1. BaHgSe2 (Pmc21): revPBE cell volume per atom 33.8 Å3/atom [expt.: volume = 30.76 Å³/atom (153 K, diffraction)]
2. Ga4SnS7 (Pc): r²SCAN ΔEf -0.78 eV per atom
3. cubic triiron aluminide (Fe3Al) (Fm-3m): vdW-DF-cx bulk modulus 191 GPa [expt.: bulk modulus = 136 GPa (298 K, isothermal)]
4. portlandite (hydrated lime): PBE0 (remark: the highest polar mode's) ωTO(Γ) 3874 cm-1
5. green phase Gd211: BLYP cell volume per atom 15.1 Å3/atom [expt.: volume = 14.16 Å³/atom (diffraction)]
6. orthorhombic Ag2NbS8P2 (Pnma): GGA-PBEsol theoretical bandgap energy 1.45 eV
7. α-zirconium: PBE+D3 vL 4.64 km s⁻¹, shear wave velocity 2.26 km s⁻¹, Debye temperature (ΘD) 267 K [expt.: longitudinal speed of sound = 4650 m/s (hexagonal, 298 K), transverse speed of sound = 2250 m/s (hexagonal, 298 K), Debye temperature = 291 K (calorimetric, low-temperature limit)]
8. h-lutetium manganite (P63cm): r²SCAN+U a-axis length 6.030 angstrom, length of lattice vector c 11.391 angstrom [expt.: a = 6.04, c = 11.395 Å (single crystal, powder X-ray diffraction of ground crystal)]
9. delafossite copper gallium oxide (R-3m): r²SCAN+D4 (remark: the highest polar mode's) ωTO(Γ) 630 cm-1
10. monoclinic dibismuth trimolybdenum dodecaoxide (Bi2Mo3O12) (P21/c): r²SCAN+rVV10 cell volume per atom 13.8 Å3/atom [expt.: volume = 13.99 Å³/atom (diffraction)]
11. CdCl2-type manganese dichloride: BEEF-vdW, with its ensemble's spread ΔEf -1.35 eV per atom [expt.: formation enthalpy = -481.3 kJ/mol (298 K)]
12. AuBe5-type Ni5Zr: DFT-LDA ΔEf -0.35 eV per atom [expt.: formation enthalpy = -209.9 kJ/mol (powder, calorimetry)]
13. TbN (Fm-3m): rVV10 isotropic modulus of rigidity 119 GPa, E (polycrystalline average) 286 GPa, Poisson coefficient ν in the isotropic approximation 0.200, C11 325 GPa, C12 76.5 GPa, C13 76.5 GPa
14. alpha-sodium iridate: BEEF-vdW (remark: without LO-TO splitting) highest phonon wavenumber at q = 0 (without LO–TO splitting) 524 cm-1
15. farringtonite (tribasic magnesium phosphate), on the r2SCAN structure: RPA atomization energy per atom 5.22 eV per atom
16. PbO (P4/nmm): HSEsol static εr 14.4 [expt.: static permittivity = 25.9 (tetragonal)]
17. orthorhombic ferric oxychloride (FeOCl) (Pmmn): r²SCANh theoretical bandgap energy 2.69 eV [expt.: band gap = 1.9 eV]
18. pyrochlore neodymium zirconate: GGA-PBE (remark: the highest polar mode's) ωTO(Γ) 474 cm-1
19. alpha-beryllium hydride (Ibam): vdW-DF-cx bulk modulus 26 GPa
20. hexagonal Laves phase Fe2Ta: r²SCAN net spin moment 1.44 μB per atom
21. chalcopyrite zinc tin arsenide: optB86b-vdW isotropic modulus of rigidity 30.9 GPa, E (polycrystalline average) 78.5 GPa, Poisson coefficient ν in the isotropic approximation 0.271, C11 83.4 GPa, C12 44.0 GPa, C13 43.5 GPa [expt.: Young's modulus = 98 GPa]
22. B2 ScRu (Pm-3m): PET-OMat (a learned potential that was trained on PBE), at its own relaxed structure and not DFT's ΔEf -0.50 eV per atom [expt.: formation enthalpy = -89 kJ/mol (powder, direct synthesis calorimetry)]
23. zinc-blende GaSb (F-43m): optB88-vdW ΔEf -0.15 eV per atom [expt.: formation enthalpy = -41.9 kJ/mol, or -0.217 eV per atom]
24. pyrite-type manganese disulfide: BEEF-vdW C33 99.5 GPa, C44 33.3 GPa, C66 33.3 GPa